DFT results

Calculations on manganese titanate (R3c, no. 161) with r²SCAN+U+rVV10 yield a maximum local moment m_max of 4.15 μB, a magnetization of 0.00 T and an energy of the lowest non-ferromagnetic order relative to the ferromagnetic state of -21 meV per magnetic atom. Experiment gives MnTiO3 (R3c) an ordered moment of 3.9 μB (for Mn, at 2 K, by neutron diffraction). Calculations on PmCo5 (P6/mmm, no. 191) with DFT-r2SCAN (remark: 4f moments left out) yield a maximum local moment m_max of 1.86 μB, a magnetization of 1.09 T and an absolute DOS spin polarization at E_F of 70 %. With r²SCAN+U+rVV10, we obtain for CrVTeBr3 (Pmm2, no. 25) (remark: the magnetic order is undecided) a maximum local moment m_max of 3.37 μB, a magnetization of 0.44 T, an absolute DOS spin polarization at E_F of 91 % and an energy of the lowest non-ferromagnetic order relative to the ferromagnetic state of 2.2 meV per magnetic atom. With DFT-r2SCAN, we obtain for B2 NiZn a maximum local moment m_max of 0.21 μB, a magnetization of 0.10 T, an absolute DOS spin polarization at E_F of 11 % and an energy of the lowest non-ferromagnetic order relative to the ferromagnetic state of 6 meV per magnetic atom. Calculations on AlCrO2 (R-3m) with r²SCAN+U yield a maximum local moment m_max of 2.98 μB, a magnetization of 0.00 T, an absolute DOS spin polarization at E_F of 0.0 % and an energy of the lowest non-ferromagnetic order relative to the ferromagnetic state of -415 meV per magnetic atom. Calculations on Sr2Fe5O10 (P1, no. 1) with DFT-r2SCAN yield a maximum local moment m_max of 3.79 μB, a magnetization of 0.30 T, an absolute DOS spin polarization at E_F of 16 % and an energy of the lowest non-ferromagnetic order relative to the ferromagnetic state of -341 meV per magnetic atom. With r²SCAN+rVV10, we obtain for CoTeO4 (P21/c) a maximum local moment m_max of 2.56 μB, a magnetization of 0.00 T and an energy of the lowest non-ferromagnetic order relative to the ferromagnetic state of -25 meV per magnetic atom. Calculations on K3Cu3Mn2O10 (Cm) with r²SCAN+U yield a maximum local moment m_max of 2.66 μB, a magnetization of 0.00 T and an energy of the lowest non-ferromagnetic order relative to the ferromagnetic state of -43 meV per magnetic atom.